GaNi18O38 (space group R-3, #148)
functional: r²SCAN
bulk modulus: 66 GPa

PdYAs (space group Pnma, #62)
functional: r²SCAN+rVV10
bulk modulus: 119 GPa

Al2NiTc2Cr4B6 (space group Cmmm, #65)
functional: GGA-PBEsol
bulk modulus: 261 GPa

Be4LiN3 (space group Cmcm, #63)
functional: r²SCAN
bulk modulus: 155 GPa

TiRuO4 (space group I41md)
functional: r²SCAN
bulk modulus: 248 GPa

AlCuSi2N4 (space group I-4, #82)
functional: r²SCAN
bulk modulus: 236 GPa

Cs8AuTl6In5 (space group R-3c)
functional: r²SCAN+rVV10
bulk modulus: 14 GPa

Al2Ge2O7 (space group P-1, #2)
functional: r²SCAN
bulk modulus: 226 GPa

molybdenum oxydichloride (space group C2/m, #12)
functional: r²SCAN+rVV10
bulk modulus: 51 GPa

Ta2OsIr (space group P4/mmm)
functional: GGA-PBEsol
bulk modulus: 301 GPa

OsRe4C (space group P-6m2, #187)
functional: r²SCAN
bulk modulus: 411 GPa

SrLa4Ni2N5 (space group I4/mmm)
functional: r²SCAN
bulk modulus: 110 GPa

MnLiAs (space group F-43m, #216)
functional: r²SCAN
bulk modulus: 55 GPa

Ba3IrO6 (space group R-3)
functional: r²SCAN
bulk modulus: 75 GPa

Mn2MgTe3 (space group I4/mmm, #139)
functional: r²SCAN+rVV10
bulk modulus: 30 GPa

WTaC2 (space group R-3m, #166)
functional: r²SCAN
bulk modulus: 362 GPa

Tb2Mo2Fe15 (space group R-3m)
functional: r²SCAN
bulk modulus: 138 GPa

Co4MoHfMg2 (space group P4/mmm, #123)
functional: r²SCAN
bulk modulus: 136 GPa

copper tungstate (space group I41/a, #88)
functional: r²SCAN+U
bulk modulus: 162 GPa
experiment: CuWO4 (triclinic cuproscheelite, P-1): bulk modulus 139 GPa (high-pressure powder x-ray diffraction)

niobium triselenide (space group P21/m, #11)
functional: r²SCAN+rVV10
bulk modulus: 45 GPa

SrCaCoN2 (space group C2/m)
functional: r²SCAN
bulk modulus: 52 GPa

Nb3TiPS5 (space group P21, #4)
functional: r²SCAN
bulk modulus: 101 GPa

Nb3W3Mn7 (space group R3m)
functional: r²SCAN
bulk modulus: 154 GPa

FeNaSiBO6 (space group P21, #4)
functional: r²SCAN
bulk modulus: 131 GPa